MgZnNBr [R3m] by PBE+D3(BJ) -> volume 15 Å³ per atom
Zr2TiGeO8 [Cm] by rigid-ion Morse (force field) -> volume 13 Å³ per atom
ordered Ba₀.₅Sr₀.₅TiO₃ [Fm-3m, no. 225], -0.75% (111) biaxial strain by MACE-MPA-0 (machine-learned potential) -> volume 13 Å³ per atom
L10 NiFe by PBEsol -> volume 11 Å³ per atom [experimental value: volume 11.49 Å³/atom (diffraction)]